Calculated properties

LDA predicts that Ga6NbTa (P4/mmm, tetragonal) (biaxially strained by -1.5% in the (001) plane) has an electronic DOS in a window of about ±0.2 eV centered on the Fermi energy of 0.162 states/eV per atom.
PBEsol predicts that Ti3WSi2Ge2 (Pm, monoclinic) has an E_f of -0.41 eV/atom.
PBE gives baddeleyite-type HfO2 (uniaxial [010] strain of -1.5%) a unit cell dimension a of 5.170 Å, a b-axis lattice constant of 5.112 Å, a c lattice constant of 5.360 Å, a density of 10.02 g/cm³, a mean NN distance of 2.071 Å and a shortest O–neighbor distance in the first coordination shell of 2.036 Å. In experiments on HfO2 (P21/c), a = 5.117, b = 5.175, c = 5.291 Å (on the paper's own axes). In experiments on unstrained HfO2 (monoclinic, baddeleyite type, P21/c), the density is 10.108 g/cm³ (298 K, X-ray density).
PBEsol gives Al2PAs (R3m, rhombohedral) (biaxially strained by -3.6% in the (11-20) plane) a total (electronic + ionic) dielectric constant of 10.9.
PBE predicts that Cd4S2SeTe (P3m1, trigonal) has a B0 of 45 GPa.
HSE06@PBE predicts that ZnHgS2 (P3m1, trigonal) (uniaxial [11-20] strain of -3%) has a calculated band gap of 1.36 eV.
PBEsol predicts that In2CuAgSe4 (Aem2, orthorhombic) has a total-energy difference E − E(ordered I-4) of 29.95 meV per atom.
HSE06@PBE gives ZrSi5N8 (I-4, tetragonal) (+1.6% strain along the [100] axis, no transverse cell relaxation) a calculated band gap of 4.47 eV.